DFT results

hexagonal Ba2CuPtSb2 (P-6m2) by PBEsol (remark: doubtful) -> basal-plane ρe-ph at room temperature 35.23 uOhm cm, electron-phonon interaction constant lambda 0.524
tetragonal HfMgZn (P4/nmm) by r2SCAN -> basal-plane ρe-ph at room temperature 25.14 uOhm cm, c-axis electron-phonon resistivity at room temperature 49.74 uOhm cm, electron-phonon interaction constant lambda 0.546, 300 K electron mean free path 4.783 nm
tetragonal Ni3Sn (I4/mmm) by PBEsol -> basal-plane ρe-ph at room temperature 9.542 uOhm cm, c-axis electron-phonon resistivity at room temperature 4.777 uOhm cm, electron-phonon interaction constant lambda 0.141, 300 K electron mean free path 13.59 nm; vs expt.: Ni3Sn (P63/mmc): resistivity 6.5 μΩ cm (single crystal, 300 K, resistivity with current along c)
tetragonal CaCu3Si (I4mm), on the lattice of CaPt3Si by PBEsol -> basal-plane ρe-ph at room temperature 23.51 uOhm cm, c-axis electron-phonon resistivity at room temperature 19.55 uOhm cm, electron-phonon interaction constant lambda 0.583, 300 K electron mean free path 5.197 nm
hexagonal CuSi2Zr6 (P-62m) by r2SCAN -> basal-plane ρe-ph at room temperature 140.6 uOhm cm, c-axis electron-phonon resistivity at room temperature 51.61 uOhm cm, electron-phonon interaction constant lambda 0.696, 300 K electron mean free path 2.044 nm
W3N2 (R-3c) by PBEsol -> basal-plane ρe-ph at room temperature 65.64 uOhm cm, c-axis electron-phonon resistivity at room temperature 103.7 uOhm cm, electron-phonon interaction constant lambda 1.228, 300 K electron mean free path 1.994 nm
hexagonal LaPPt (P-6m2) by r2SCAN -> basal-plane ρe-ph at room temperature 62.14 uOhm cm, c-axis electron-phonon resistivity at room temperature 82.74 uOhm cm, electron-phonon interaction constant lambda 0.315, 300 K electron mean free path 5.960 nm
Zr3Ti3CuSe2 (P-62m) by r2SCAN -> basal-plane ρe-ph at room temperature 155.0 uOhm cm, c-axis electron-phonon resistivity at room temperature 20.22 uOhm cm, electron-phonon interaction constant lambda 0.246, 300 K electron mean free path 5.688 nm
alpha-CTa2 (P-3m1) by r2SCAN -> basal-plane ρe-ph at room temperature 15.13 uOhm cm, c-axis electron-phonon resistivity at room temperature 12.00 uOhm cm, electron-phonon interaction constant lambda 0.193, 300 K electron mean free path 17.55 nm; vs expt.: resistivity 49 μΩ cm (293 K)
trigonal Ge2MgRh2Sr (P-3m1), on the lattice of CaMgRh2Ge2 by PBEsol -> basal-plane ρe-ph at room temperature 13.07 uOhm cm, c-axis electron-phonon resistivity at room temperature 45.67 uOhm cm, electron-phonon interaction constant lambda 0.355, 300 K electron mean free path 8.280 nm
trigonal CuY3Zn2 (P-3m1), on the lattice of Y3AuZn2 by r2SCAN -> basal-plane ρe-ph at room temperature 60.81 uOhm cm, c-axis electron-phonon resistivity at room temperature 76.92 uOhm cm, electron-phonon interaction constant lambda 0.726, 300 K electron mean free path 2.484 nm
Au6Pd (P4/mmm) by r2SCAN -> basal-plane ρe-ph at room temperature 3.778 uOhm cm, c-axis electron-phonon resistivity at room temperature 4.529 uOhm cm, electron-phonon interaction constant lambda 0.141, 300 K electron mean free path 34.85 nm
SrMgCd2Zn2 (P-3m1) by r2SCAN -> basal-plane ρe-ph at room temperature 10.33 uOhm cm, c-axis electron-phonon resistivity at room temperature 74.28 uOhm cm, electron-phonon interaction constant lambda 0.457, 300 K electron mean free path 9.934 nm
SrMgZrPt2 (I-4m2), on the lattice of SrMgTiPt2 by r2SCAN -> basal-plane ρe-ph at room temperature 52.71 uOhm cm, c-axis electron-phonon resistivity at room temperature 56.27 uOhm cm, electron-phonon interaction constant lambda 0.484, 300 K electron mean free path 3.619 nm
Sr3YAl8 (P3m1), on the lattice of Ca3YAl8 by r2SCAN -> basal-plane ρe-ph at room temperature 26.34 uOhm cm, c-axis electron-phonon resistivity at room temperature 26.17 uOhm cm, electron-phonon interaction constant lambda 0.379, 300 K electron mean free path 6.926 nm
bcc Mo, +3% uniaxial strain along [001] by PBEsol -> basal-plane ρe-ph at room temperature 5.832 uOhm cm, c-axis electron-phonon resistivity at room temperature 5.926 uOhm cm, electron-phonon interaction constant lambda 0.452, 300 K electron mean free path 11.74 nm; vs expt.: unstrained Mo (Im-3m): resistivity 5 μΩ cm (bulk); unstrained Mo (bcc, Im-3m): resistivity 5 μΩ cm (298 K), electron–phonon coupling constant 0.41